{"formula": "Sr3CaN2F2", "sg": "R-3m", "xc": "HSE", "elastic Debye temperature [K]": 386.8}
{"formula": "Au3Zn2Al", "sg": "Cmmm", "case": "2.5 GPa", "xc": "GGA-PBEsol", "remark": "without LO-TO splitting", "highest zone-center phonon [cm⁻¹]": 265}
{"formula": "Mg3GaN", "sg": "Pm-3m", "xc": "PET-OMAD-S (machine-learned potential)", "volume [Å³ per atom]": 15.6}
{"formula": "Ta3C2", "sg": "P-3m1", "xc": "vdW-DF3-opt2", "formation energy [eV per atom]": -0.60}
{"formula": "LaAlSeS", "sg": "Pm", "case": "-1.6% biaxial strain in the (001) plane", "xc": "HISS", "calculated smallest direct gap [eV]": 1.663, "energy relative to the unstrained cell [meV/atom]": 5.107, "mean in-plane stress, positive in tension [GPa]": -2.182}
{"formula": "AgC2N3", "sg": "Pnma", "case": "[001] axis strained uniaxially by -2%", "xc": "GGA-PBEsol", "remark": "doubtful: the cell isn't fully relaxed", "energy relative to the unstrained cell [meV/atom]": 0.167, "uniaxial stress, positive in tension [GPa]": -0.142}
{"formula": "Sr2AuP", "sg": "Fm-3m", "xc": "PET-OMAD-S (machine-learned potential)", "volume [Å³ per atom]": 25.3}
{"formula": "HfZr2Ru3", "sg": "P4/mmm", "xc": "r²SCAN", "lattice constant a [Å]": 3.247, "lattice constant c [Å]": 9.758, "density [g/cm³]": 10.72, "mean distance to the nearest neighbour [Å]": 2.810, "mean distance from Ru to its 8 nearest neighbours [Å]": 2.814}
{"formula": "Tl3BiS4", "sg": "I4/mmm", "xc": "LDA", "bulk modulus [GPa]": 59}
{"formula": "ZrNbAlC", "sg": "P-6m2", "xc": "HISS", "remark": "doubtful: it includes the strain energy of another functional's geometry", "energy relative to the P63mc structure [meV/atom]": 7.66}
{"formula": "BaSr2Pb3Se6", "sg": "C2/m", "xc": "HSE", "calculated band gap [eV]": 2.15}
{"formula": "BaC2", "sg": "C2/c", "xc": "HSE", "volume [Å³ per atom]": 23.4}
{"formula": "In2AsAlSb4", "sg": "Pm", "xc": "r²SCAN", "remark": "without LO-TO splitting", "highest zone-center phonon [cm⁻¹]": 316}
{"formula": "Cs2TlInCl4", "sg": "P2/m", "case": "in the Cs2TlInBr4 lattice", "xc": "LDA", "calculated smallest direct gap [eV]": 2.796}
{"formula": "AgCu2InS4", "sg": "I-42m", "xc": "HSE", "density of states within about 0.2 eV of the Fermi level [states/eV per atom]": 0.569}
{"formula": "ordered Sn0.5Ge0.5S2", "sg": "I-4", "case": "under biaxial strain of +4.5% in the (100) plane, other dimensions fixed", "xc": "PET-OMAD-S (machine-learned potential)", "energy relative to the unstrained cell [meV/atom]": 13.74, "mean in-plane stress, positive in tension [GPa]": 1.741}
{"formula": "ordered Rb0.6Na0.4I", "sg": "Immm", "xc": "mBEEF", "volume [Å³ per atom]": 43.0}
{"formula": "C54 TiGe2", "xc": "GGA-PBEsol", "density of states within about 0.2 eV of the Fermi level [states/eV per atom]": 0.362}
{"formula": "MgCdZn2Se4", "sg": "I-42m", "xc": "r²SCAN", "volume [Å³ per atom]": 25.0}
{"formula": "SrHfV2O8", "sg": "C2/m", "case": "[001] axis strained uniaxially by +1.5%", "xc": "r²SCAN", "calculated band gap [eV]": 3.47}
{"formula": "Ti3Se2", "sg": "I4/mmm", "xc": "r²SCAN+rVV10", "density of states within about 0.2 eV of the Fermi level [states/eV per atom]": 0.420}
{"formula": "Lu2AsPO8", "sg": "I-4m2", "xc": "r²SCAN", "bulk modulus [GPa]": 157}
{"formula": "Cd7S5Se2", "sg": "R3m", "xc": "PET-OMAD-S (machine-learned potential)", "formation energy [eV per atom]": -0.61}
{"formula": "Sn4PbGeSi2", "sg": "Cm", "xc": "r²SCAN", "mean distance from Ge to its 4 nearest neighbours [Å]": 2.605, "mean distance from Pb to its 4 nearest neighbours [Å]": 2.764}
{"formula": "TlNbO3", "sg": "P4mm", "xc": "MS2", "remark": "doubtful: the result may owe much to the strain of another method's geometry", "calculated smallest direct gap [eV]": 2.604}
{"formula": "LiZnP", "sg": "P4/nmm", "xc": "PET-OMat-S (machine-learned potential)", "bulk modulus [GPa]": 50}
{"formula": "AuAg4Sn", "sg": "C2/m", "xc": "GGA-PBEsol", "formation energy [eV per atom]": -0.05}
{"formula": "FrCs3Br4Cl4", "sg": "Amm2", "xc": "r²SCAN", "transverse speed of sound in a polycrystal [km/s]": 1.146, "elastic Debye temperature [K]": 109.0}
{"formula": "Sc2ZnGeN4", "sg": "I-4", "xc": "r²SCAN", "volume [Å³ per atom]": 12.8}
{"formula": "Al2In2PAs3", "sg": "C2/m", "case": "under biaxial strain of +3.6% in the (001) plane, other dimensions fixed", "xc": "SOGGA", "density of states within about 0.2 eV of the Fermi level [states/eV per atom]": 0.429, "energy relative to the unstrained cell [meV/atom]": 27.93, "mean in-plane stress, positive in tension [GPa]": 5.839}
{"formula": "LiN3", "sg": "I4/mcm", "xc": "PET-MAD-S 1.6 (machine-learned potential)", "remark": "without LO-TO splitting", "highest zone-center phonon [cm⁻¹]": 2120, "measured": "LiN3 (C2/m): highest zone-centre phonon = 2092 cm⁻¹ (infrared-active asymmetric azide stretch)"}
{"formula": "Sc3SnTe2", "sg": "Immm", "xc": "rev-vdW-DF2", "calculated band gap [eV]": 0.00}